PON (No. 9); r²SCAN; calculated lowest direct bandgap 5.67 eV
CaMn₂O₄ (calcium manganese oxide) (No. 63); HSE06; calculated lowest direct bandgap 1.63 eV
Li₂CeNiO₄ (lithium cerium nickel oxide) (No. 119); r2SCAN+U; calculated lowest direct bandgap 2.48 eV
CsHgScSe₃ (cesium mercury scandium selenide) (No. 63); HSE06; calculated lowest direct bandgap 2.28 eV; calculated band gap with SOC 2.19 eV; calculated E_g^dir (with SOC) 2.19 eV
Si2SeS3 (Cm); HSE06; calculated lowest direct bandgap 3.80 eV; calculated band gap with SOC 3.48 eV
Li₂GeO₃ (No. 36); HSE06; calculated lowest direct bandgap 5.73 eV; calculated band gap with SOC 5.67 eV [experimental value: optical gap = 6.0 eV]
LiK₂BS₃ (No. 5); r²SCAN; calculated lowest direct bandgap 3.47 eV
C₇NClF₄ (No. 29); HSE06; calculated lowest direct bandgap 4.47 eV; calculated band gap with SOC 4.47 eV
CsTlNpSe₃ (cesium thallium neptunium selenide) (No. 11); HSE06; calculated lowest direct bandgap 1.91 eV
Tl₂CdSnS₄ (thallium cadmium tin sulfide) (No. 121); HSE06; calculated lowest direct bandgap 1.44 eV; calculated band gap with SOC 1.22 eV; calculated E_g^dir (with SOC) 1.22 eV
Fr₂AmO₄ (francium americium oxide) (No. 139); r²SCAN; calculated lowest direct bandgap 0.70 eV; calculated band gap with SOC 0.39 eV
Tl₂GeO₃ (No. 36); HSE06; calculated lowest direct bandgap 3.57 eV; calculated band gap with SOC 3.15 eV; calculated E_g^dir (with SOC) 3.44 eV
KV2O4(IO3)3 (Ima2); r²SCAN; calculated lowest direct bandgap 1.85 eV; calculated band gap with SOC 1.85 eV
HfCaSi₂O₇ (No. 5); HSE06; calculated lowest direct bandgap 6.95 eV; calculated band gap with SOC 6.95 eV; calculated E_g^dir (with SOC) 6.95 eV
Cu₆I₅Cl (No. 156); r2SCAN+rVV10; calculated lowest direct bandgap 1.48 eV; calculated band gap with SOC 1.23 eV
Fr2TlTaO4 (Imm2); r2SCAN+rVV10; calculated lowest direct bandgap 4.33 eV; calculated band gap with SOC 3.82 eV; calculated E_g^dir (with SOC) 4.18 eV